Within LDA, AlB3N3P (space group Cm) (-1.5% uniaxial strain along [001], other dimensions held) is found to have a density of states within about 0.4 eV of the Fermi energy of 0.100 states/eV per atom, a strain energy of -18.37 meV atom⁻¹ and a uniaxial stress (+ tensile, − compressive) of 1.843 GPa.
CoRhIr2Cu2 (space group Pmm2) was studied in PBE, where its magnetic moment equals 0.36 μB/atom.
In the lab, Ag (Fm-3m) shows a volume of 16.87 Å³/atom (diffraction). Within LDA, Ag (space group Fm-3m) is found to have a mean atomic volume of 16.2 Å³ per atom.
Br4 Fe1 Rb1 (space group P4/mmm) was studied in LDA, where its largest local magnetic moment (spin contribution) equals 3.432 Bohr magnetons.